Ba4Mg5Y [P4/mmm, No. 123], (1 1 0) slab, 8.7 Å slab by DFT-HSE06 → calculated E_gap 0.00 eV
Sr2CdO3 [P-3m1, No. 164], (11-20) slab, 10.6 Å slab by r²SCAN+D4 → EA 1.78 eV
HfTaN2 [P-3m1, No. 164], (10-10) slab, 7.7 Å slab by DFT-PBEsol → E_vac − E_F 4.11 eV
TiPd2In [Fm-3m, No. 225], (1 1 0) slab, 11.2 Å slab by DFT-r2SCAN → surface energy per unit area 1.41 J/m^2
ordered CsCaP0.5As0.5 [P4mm, No. 99], lanthanum at the calcium position, 1 of 8 replaced by DFT-PBEsol (remark: doubtful) → net spin magnetic moment per cell 0.188 μB, largest local magnetic moment (spin contribution) 0.010 μB
Sn4Sb3Te [Cmmm, No. 65], iodine at the tellurium position, 1 of 4 replaced by DFT (LDA) → average DOS within approximately ±0.4 eV of the Fermi level 0.490 states/eV per atom
FeCoGe4 [Cmmm, No. 65] by DFT-r2SCAN → mean atomic volume 16.6 Å3/atom
ordered HfTaTe0.75Se0.25 [I4mm, No. 107] by r²SCAN+D3(BJ) → density 11.83 g/cc, mean nearest-neighbour distance 2.838 Å, unit-cell parameter a 5.035 Å, unit-cell parameter c 21.03 Å, average bond length from Se to its 5 closest atoms 2.735 Å, average bond length from Te to its 5 closest atoms 2.925 Å
HfRhPtIn [I-4m2, No. 119], (1 0 0) slab, 6.3 Å slab by DFT-r2SCAN → E_vac − E_F 4.23 eV
Ba2MgAu6Si [R-3m, No. 166], indium at the gold position, 1 of 18 replaced by DFT-PBEsol → ΔE_sub 0.55 eV
4H-SnS2 [P63mc], Er substituting for Sn, 1 in 8 by DFT-HSE06 (remark: doubtful) → calculated largest E_g near the Fermi energy 1.012 eV, net spin magnetic moment per cell 4 μB; vs experimental value: undoped SnS2 (4-layer polytype, P63mc): band gap 2.22 eV (optical absorption)
FePd5Cu6 [Immm, No. 71] by WC → average DOS within approximately ±0.4 eV of the Fermi level 0.644 states/eV per atom, spin polarization ratio near the Fermi energy -38.75 %, largest local magnetic moment (spin contribution) 3.220 μB